First-principles data

At the r2SCAN level, trigonal Ba3O2Se (space group No. 164) (lattice fixed to that of Sr3O2Se) shows a theoretical smallest direct gap of 1.666 eV.
According to HSE06@PBE, monoclinic H4MgZnO4 (space group No. 12) has a theoretical smallest direct gap of 5.406 eV.
In experiments on unstrained SnO2 (rutile, P42/mnm), the band gap is 3.7 eV (0 K). According to HSEsol, rutile stannic oxide (space group No. 136) (+1% equibiaxial strain in (001)) has a theoretical smallest direct gap of 2.165 eV.
At the GW (G0W0 from PBE) level, trigonal Al3P2As (space group No. 156) shows a theoretical smallest direct gap of 3.153 eV.
According to r2SCAN, monoclinic Sn2Ge3SiN8 (space group No. 8) (+1.5% equibiaxial strain in (001)) has a theoretical smallest direct gap of 1.450 eV.
According to PBEsol, rhombohedral LaScB2Se6 (space group No. 148) has a theoretical smallest direct gap of 1.727 eV.
Experiment gives Ba2BiTaO6 (R-3) a band gap of 3.2 eV (film, 40 nm, optical absorption). At the HSE06@PBE level, rhombohedral double perovskite Ba2BiTaO6 shows a theoretical smallest direct gap of 3.709 eV.
According to r2SCAN, rhombohedral CdHgS2 (space group No. 160) (+2.4% equibiaxial strain in (0001)) has a theoretical smallest direct gap of 0.375 eV.